Rb8Na16Sb7PSe32 [I-42m] by HSEsol => volume 31.1 Å³ per atom
defect stannite In2HgTe4 by r2SCAN+rVV10 => volume 35.1 Å³ per atom [measured: In2HgTe4 (I-4): volume = 33.81 Å³/atom (diffraction)]
Ga7Ag8SbO16 [No. 166], without spin polarization by HSE06 => volume 12.6 Å³ per atom
sodium silver vanadium fluoride (NaAg11V12F72) [No. 12] by r2SCAN => volume 14.6 Å³ per atom
manganese iron germanide (MnFe4Ge) [No. 65] by r2SCAN => volume 12.3 Å³ per atom
BaZr63 intermetallic [No. 229], without spin polarization by r2SCAN => volume 23.4 Å³ per atom
CsCl-type CdEu by r2SCAN => volume 29.8 Å³ per atom
Y2Mo2C3 [C2/m] by PBEsol => volume 14.4 Å³ per atom
CoIr5 [Cmmm] by r2SCAN => volume 13.8 Å³ per atom
neodymium indium silicide (Nd6InSi2) [No. 71] by r2SCAN => volume 29.5 Å³ per atom
alpha-W2GdKO8 by r2SCAN => volume 13.4 Å³ per atom
BiSb3Se6 [P21/m] by r2SCAN => volume 29.6 Å³ per atom
AlSr2O3F [No. 129] by r2SCAN => volume 13.1 Å³ per atom
sodium gallium telluride (NaGaTe2) [No. 140] by r2SCAN+rVV10 => volume 28.4 Å³ per atom
Zn2Cd2Te3Se [No. 5] by r2SCANh => volume 30.0 Å³ per atom
terbium bismuth chloride (TbBiCl6) [No. 38] by r2SCAN+rVV10 => volume 24.3 Å³ per atom
sodium lead bromide (Na2Pb3Br8) [No. 12] by r2SCAN+rVV10 => volume 33.6 Å³ per atom
LaY7O12 [C2/c] by HSE06 => volume 15.2 Å³ per atom
Nb4Cu3 intermetallic [No. 191] by r2SCAN => volume 15.2 Å³ per atom
Ce2Mn2Co15 intermetallic [No. 166] by r2SCAN => volume 13.0 Å³ per atom
lutetium zirconium germanide (LuZr5Ge4) [No. 38] by r2SCAN => volume 19.9 Å³ per atom
zirconium molybdenum carbide (Zr4MoC5) [No. 166] by r2SCAN => volume 12.4 Å³ per atom
ScZr3Co2 intermetallic [No. 67] by r2SCAN => volume 18.6 Å³ per atom
Gd2SiI2 [No. 166] by r2SCAN => volume 34.5 Å³ per atom